DFT results

skutterudite IrAs₃ was studied in r2SCAN+D4, where its a-axis length equals 8.486 Å. In experiments on IrAs3 (Im-3), a = 8.467 Å.

beta-Pt₃Nb was studied in optB88-vdW, where its E_f equals -0.68 eV/atom.

Within RPA, MgAgAs-type SnNiHf (on the r2SCAN structure) (remark: from white Sn) is found to have an E_f of -0.69 eV/atom.

lillianite (Bi₂Pb₃S₆) was studied in PBE0 (remark: it relaxed far from the starting structure), where its volume equals 26.2 A^3/atom. As measured, it has a volume of 25.89 Å³/atom (diffraction).

PbSiO₃ (P2/c) was studied in MACE-MPA-0 (a learned potential that was trained on PBE), at its own relaxed structure and not DFT's, where its volume equals 15.7 A^3/atom. As measured, PbSiO3 (P2/c) has a volume of 14.93 Å³/atom (diffraction).

TmPt3 (Pm-3m) was studied in DFT (PBEsol), where its a-axis length equals 4.028 Å. Measurements on it find a = 4.04 Å (diffraction).

Within revTPSS, CaCu5-type LaNi5 (P6/mmm) is found to have an a-axis length of 4.922 Å and a cell length c of 3.913 Å. As measured, it has a = 5.01 Å (after hydrogenation-dehydrogenation cycling).

Within HSE06 hybrid DFT, Mn₅Si₃O₁₂ garnet is found to have a μ_spin(Mn) of 4.39 μB.